TbB2 (P6/mmm) was studied in LAK, where its V/N equals 12.5 Å³ per atom. Experiment gives it a volume of 12.20 Å³/atom (diffraction). Within SCAN, B1 BaS is found to have a V/N of 33.0 Å³ per atom. Experiment gives it a volume of 32.58 Å³/atom (diffraction).